Benchmark for C5H2Cl3N (P21/c)

### Volume
| source | value | notes |
|---|---|---|
| expt. | 15.49 Å³/atom | 298 K, diffraction |
| r2SCAN+rVV10 | 14.37 Å³/atom | calculated |